compound	space group	case	lab value	method	result
InBP2	P-3m1	on the lattice of ScBP2	-	r²SCAN+SOC	density of states N(E) averaged over approximately EF ± 0.2 eV 0.332 states/eV per atom
ordered Al0.5In0.5N	R-3m	-	-	GGA-PBE	density ρ 6.577 g/cm^3; average distance from each atom to its closest neighbor 2.158 Å; length of lattice vector a 3.103 Å; c-axis length 15.43 Å; average distance from the Al site to its 6 nearest neighbors 2.106 Å
GaTiSb	Fdd2	under +0.75% shear between [001] and [010]	-	GGA-PBEsol	average distance from each atom to its closest neighbor 2.730 Å; minimum distance from Ti to its nearest neighbors 2.718 Å; longest Ti–neighbour distance in the first coordination sphere 3.476 Å
fct iron platinum	-	+1.6% biaxial strain in (001), no Poisson relaxation	unstrained FePt (P4/mmm): net moment 1.7 μB/atom	GGA-PBE	magnetic moment per atom 1.7 Bohr magnetons per atom